At the PET-OMat-S (machine-learned potential) level, RuCuPtAl in F-43m shows a lowest ω_opt(Γ) (< 0 if imaginary) of 111.8 1/cm.

At the GGA-PBEsol level, Nb2MnAu9 in P4/mmm (remark: doubtful) shows a DOS near EF (about ±0.4 eV) of 1.153 states/eV per atom.

At the BEEF-vdW level, CaZn in Cmcm (+1.2% [100]/[010] shear strain) (remark: doubtful) shows a mean carrier speed at the Fermi energy of 4.444 10⁵ m/s.

At the r²SCAN level, RuCu2Pt2Pd4 in Imm2 shows a net magnetization of 0.4 Bohr magnetons per atom.

According to GLLB-SC, tetragonal potassium niobate (-1% biaxial strain parallel to (110)) (remark: doubtful) has a CBM effective mass of 0.55 m₀.

According to HSE06@PBE, BaSrZr2O6 in Amm2 has a computed band gap Eg of 5.1 eV.

At the rev-vdW-DF2 level, CuAgSi4N6 in P-6m2 (remark: doubtful: the gap is so narrow that the bands may be crossed or inverted) shows a computed band gap Eg of 0.1 eV.

At the r²SCAN level, TiSn2NbS8 in P3m1 (remark: doubtful: it includes the strain energy of another functional's geometry) shows a formation energy from the elements of -0.9 eV per atom.

According to HSE06+D3, CH4N2S (thiourea) in P-42_1m has a computed band gap Eg of 4.9 eV.

According to r2SCAN+D3(BJ), C18H12 in C2/c has an a of 22.44 Å, a length of lattice vector b of 6.005 Å, a length of lattice vector c of 8.226 Å, a density of 1.377 g cm⁻³, a mean nearest-neighbour distance of 1.148 Å and a β (conventional cell) of 96.64 deg. When C18H12 (C2/c) is measured, b = 6.196 Å (X-ray diffraction, on the paper's own axes).

According to mBEEF, SrOsFeSe6 in P-31m (remark: not the ground state; doubtful: the cells may differ in a second way, such as a distortion that only some of them made, so their differences needn't come from the stated change) has a maximum local spin moment of 2.401 Bohr magnetons.

At the PET-OMat-S (machine-learned potential) level, MnFe2CoNi in Fmm2 shows a formation energy from the elements of 0.1 eV per atom.

According to HSE, Ca2OsBiO6 in R-3 (-3% biaxial strain in the (0001) plane) has a threshold energy for strong absorption (10 per micrometer) of 2.485 eV, a 589 nm reflectivity of 21.51 %, a refractive index at 589 nm of 2.711, an optical constant k at λ = 589 nm of 0.209, a refractive index at 193 nm of 2.103 and an optical constant k at λ = 193 nm of 0.813.

According to r2SCAN+SOC, Pd2CuIn in P4/mmm (-2% biaxial strain in the (110) plane) has a DOS near EF (about ±0.2 eV) of 0.207 states/eV per atom and a mean carrier speed at the Fermi energy of 6.533 10⁵ m/s.

At the LDA level, Ni2CoSi in F-43m shows a DOS near EF (about ±0.2 eV) of 1.058 states/eV per atom and a mean carrier speed at the Fermi energy of 1.924 10⁵ m/s.

According to EV93, Be2HgZn2Se5 in R3m has a hole effective mass (harmonic mean over directions) of 0.533 m₀.